Computed values

tetragonal AlScN₂ (No. 123)
functional: HSEsol
calculated VBM–CBM gap: 1.8 eV

monoclinic NbTaY₂O₈ (No. 5), under biaxial strain of +1% in the (001) plane
functional: GGA-PBE
calculated VBM–CBM gap: 3.7 eV

grattarolaite (Fe₃PO₇), under biaxial strain of -0.75% in the (0001) plane
functional: HSEsol
remark: not the ground state
calculated VBM–CBM gap: 3.2 eV

trigonal Mo₄S₃Se₃Te₂ (No. 156)
functional: HSE06
calculated VBM–CBM gap: 0.7 eV

Sc3GaN4 (P63mc)
functional: SCAN
calculated VBM–CBM gap: 1.3 eV

tetragonal scandium niobate (No. 115)
functional: LAK
calculated VBM–CBM gap: 2.3 eV
experiment: ScNbO4 (monoclinic wolframite-type, P2/c): band gap = 4.8 eV (powder, UV-vis diffuse reflectance)

yttrium monofluoride, 2D slab
functional: r²SCAN
calculated VBM–CBM gap: 0.0 eV

trigonal GeSi₇C₈ (No. 156)
functional: HSE06@PBE
calculated VBM–CBM gap: 2.8 eV

hexagonal close-packed yttrium, under uniaxial strain of -0.75% in the [112̄0] direction
functional: GGA-PBEsol
calculated VBM–CBM gap: 0.0 eV
experiment: unstrained Y (α, P63/mmc): band gap = 0 eV (a metal, no gap)

MoWSe₄, 2D slab, using the WMoS₄ cell parameters
functional: HSE06@PBE
calculated VBM–CBM gap: 1.9 eV

rhombohedral NbTaNa₂O₆ (No. 146)
functional: PBE0@PBE
calculated VBM–CBM gap: 7.0 eV

SnSi5Ge6 (C2)
functional: HSE06@PBE
calculated VBM–CBM gap: 1.0 eV

tetragonal Sn₆CdCaS₈ (No. 111)
functional: GGA-PBE
calculated VBM–CBM gap: 0.5 eV

trigonal Ti₃SnPb₂O₉ (No. 164)
functional: GGA-PBE
calculated VBM–CBM gap: 1.3 eV

VMoO5 (P4/n), +3.6% shear strain between [001] and [110]
functional: LDA
calculated VBM–CBM gap: 0.0 eV
experiment: unstrained VMoO5 (P4/n): band gap = 1.6 eV (photoacoustic spectroscopy)

WMoO6 (P4/n), +0.5% biaxial strain in the (001) plane
functional: HSE06@PBE
calculated VBM–CBM gap: 2.0 eV

Ru2Co2Zn2SiGe (P-4m2), +2.25% shear strain between [100] and [001]
functional: GGA-PBEsol
calculated VBM–CBM gap: 0.0 eV

InGa3As4 (P3m1)
functional: PBE+D3
calculated VBM–CBM gap: 0.0 eV
experiment: In0.25Ga0.75As (alloy, F-43m): band gap = 1.18 eV (film, strained on GaAs, optical measurement)

B-Ta2O5 (C2/c)
functional: GGA-PBEsol
calculated VBM–CBM gap: 3.1 eV
experiment: Ta2O5 (phase not stated): band gap = 3.9 eV

B2 nickel monosilicide
functional: TPSS
calculated VBM–CBM gap: 0.0 eV
experiment: NiSi (Pnma): band gap = 0 eV (metallic, no gap)

orthorhombic Zr₃HfO₈ (No. 38), at 10 gigapascals
functional: HSE06@PBE
calculated VBM–CBM gap: 6.1 eV

tetragonal copper antimony diselenide (No. 99)
functional: PBE+D3(BJ)
calculated VBM–CBM gap: 0.0 eV
experiment: CuSbSe2 (Pnma): optical gap = 1.05 eV

rutile germanium dioxide, under biaxial strain of +1.5% in the (001) plane
functional: HSE06@PBE
calculated VBM–CBM gap: 2.9 eV
experiment: unstrained GeO2 (rutile, P42/mnm): optical gap = 5.35 eV (direct-allowed transition)

monoclinic Ga₅InAs₃Sb₃ (No. 8), +6.75% shear deformation between [100] and [010]
functional: HSE03
remark: doubtful: the step to a band edge, which was taken from another method's bands, may not hold here
calculated VBM–CBM gap: 0.0 eV

rhombohedral Sn₂CdZnO₆ (No. 146), under uniaxial strain of +3.6% in the [0001] direction
functional: HSE06@PBE
calculated VBM–CBM gap: 2.6 eV

NiCuAl2 (P2/m), -1% biaxial strain in the (001) plane
functional: WC
calculated VBM–CBM gap: 0.0 eV

orthorhombic WTa (No. 65), under uniaxial strain of -3% in the [010] direction
functional: PBEsol+SOC
calculated VBM–CBM gap: 0.0 eV

trigonal Sn₃TiS₇Se (No. 156), under uniaxial strain of -4.5% in the [112̄0] direction
functional: r2SCAN+rVV10
calculated VBM–CBM gap: 0.0 eV

monoclinic Zn₂CdMgTe₄ (No. 8), under biaxial strain of -0.75% in the (001) plane
functional: r²SCAN
calculated VBM–CBM gap: 1.8 eV

rhombohedral magnesium germanium phosphide (No. 166)
functional: HSE06
calculated VBM–CBM gap: 0.0 eV
experiment: MgGeP2 (sphalerite, F-43m): band gap = 2.0 eV

tetragonal In₂Sc₃N₅ (No. 139), under biaxial strain of +3% in the (001) plane
functional: RPBE
calculated VBM–CBM gap: 0.6 eV

hexagonal zirconium nickel tin (No. 189)
functional: WC
calculated VBM–CBM gap: 0.0 eV
experiment: ZrNiSn (half-Heusler, F-43m): band gap = 0.45 eV (single crystal, optical reflectivity with Kramers-Kronig analysis)